Computed values

- Cd3Be3S5Se [P3m1], +2% uniaxial strain along [0001]: HSE06@PBE calculated band gap 2.37 eV
- Ni3Cu [I4/mmm]: PBEsol density 9.396 g/cm³, mean nearest-neighbour distance 2.463 Å, cell parameter a 3.489 Å, lattice parameter c 6.957 Å, average of the 12 shortest interatomic distances from the Cu site 2.465 Å
- SnGeS2Se2 [P2/m]: HSE06@PBE calculated direct band gap 1.159 eV
- ZnNiCd2F8 [Immm]: PET-OMat-S (machine-learned potential) bulk modulus B_0 89 GPa
- MnFeCo [I4mm], sheared by +3.38% between the [100] and [001] axes: PBE (remark: doubtful) total magnetic moment per atom 0.46 μ_B/atom
- MgCdV3O8 [P6_3mc]: PBE+U total magnetic moment per atom 0.23 μ_B/atom
- Li2TiSiO5 [P4/nmm], ε_biax = +0.75% in the (001) plane: PBE average electron effective mass 2.27 mₑ
- IrPtNi6Si8 [Pm], ε_biax = +2.4% in the (001) plane: PBEsol cell parameter a 5.322 Å, b 3.470 Å, lattice parameter c 11.12 Å, density 7.796 g/cm³, mean nearest-neighbour distance 2.307 Å, shortest center-to-vertex distance in the Pt coordination polyhedron 2.378 Å
- MoN [I4/mmm]: SevenNet-l3i5 (machine-learned potential) (remark: doubtful: it includes the strain energy of another functional's geometry) formation energy per atom -0.13 eV per atom; vs experimental value: MoN (phase not stated): formation enthalpy = -17 kcal/mol, or -0.369 eV/atom
- Hf2ZrSnO8 [P1], +1.6% [001] uniaxial strain: r2SCAN average electron effective mass 1.36 mₑ
- Ni2SbBr [P-4m2]: PBEsol (remark: without LO-TO splitting) highest-frequency Γ mode without LO–TO splitting 276 1/cm
- TaTi2Co8Ni [Pmm2]: PBEsol total magnetic moment per atom 0.51 μ_B/atom
- ScAlN2 [P4/mmm]: rSCAN bulk modulus B_0 233 GPa
- Hf4S5Se3, sheet: PBEsol mean nearest-neighbour distance 2.563 Å, thickness t measured between outermost atomic centres 3.277 Å, cell parameter a 3.656 Å, b 12.64 Å, average of the 6 shortest interatomic distances from the Hf site 2.584 Å
- Hg2STe [P-4m2], +1% biaxial strain in the (001) plane, other dimensions held: Stillinger-Weber (force field) E_strained − E_unstrained 1.912 meV/atom, mean in-plane stress (negative in compression) 1.043 GPa
- TiCrS2 [P-3m1]: PBEsol total magnetic moment per atom 0.84 μ_B/atom
- Ge2SiN4 [Pm]: PBEsol calculated band gap 2.86 eV
- AlBN2 [P3m1], ε_biax = -3.6% in the (0001) plane: HSE06 calculated band gap 4.95 eV
- MgMnSe2 [P-4m2]: TPSS total magnetic moment per atom 0.00 μ_B/atom
- MoSi3C4 [P3m1]: r2SCAN lowest zone-centre optic mode frequency (negative when imaginary) 95.41 1/cm
- SeS2 [C2], under 2 GPa pressure: PET-MAD-S 1.6+D3(BJ) (machine-learned potential) atomic volume 22.7 A^3/atom
- rock-salt CsCl: PBEsol atomic volume 40.8 A^3/atom; vs experimental value: volume = 43.24 Å³/atom (diffraction)
- TaWMo2P4 [Amm2]: PBEsol DOS within ~0.2 eV of E_F 0.455 states/eV per atom
- GaAlNP [Pmm2], +0.5% biaxial strain in the (001) plane: PET-MAD-S 1.6 (machine-learned potential) atomic volume 15.2 A^3/atom
- AgGaSeTe [P3m1]: PET-OMat-S (machine-learned potential) atomic volume 23.4 A^3/atom
- GeSi5N8 [I-4], ε_biax = +1.5% in the (100) plane: optB88-vdW (remark: doubtful) hole effective mass (harmonic mean over directions) 1.394 mₑ
- MoS2, freestanding sheet: HSE06 EA 3.96 eV
- AlBPSb [R3m]: HSE06@PBE calculated band gap 1.33 eV
- SnS [Pnma], +3% biaxial strain in the (100) plane: GW (G₀W₀@PBE) calculated direct band gap 1.219 eV; vs experimental value: unstrained SnS (orthorhombic, Pnma): smallest direct gap = 1.3 eV
- MnFe3Co2Ni2 [Fmmm], ε_biax = +2% in the (001) plane: LDA total magnetic moment per atom 2.01 μ_B/atom
- grattarolaite (Fe3PO7) [R3m]: PBEsol (remark: not the ground state) maximum site-projected spin moment 4.045 Bohr magnetons; vs experimental value: ordered moment = 4.3 μB (rhombohedral, non-centrosymmetric, powder, for Fe)
- Ag2InScO4 [P-3m1]: MACE-MPA-0 (machine-learned potential) atomic volume 14.9 A^3/atom